CsMgAsO4·6H2O (F-43m): calculated and measured properties

Volume: calculated: r2SCAN+rVV10 10.37 Å³/atom; r²SCAN 10.52 Å³/atom | expt.: 10.49 Å³/atom (293 K, diffraction)
Density: calculated: r2SCAN+rVV10 2.59 g/cm³; r²SCAN 2.55 g/cm³ | expt.: 2.54 g/cm³ (291.35 K)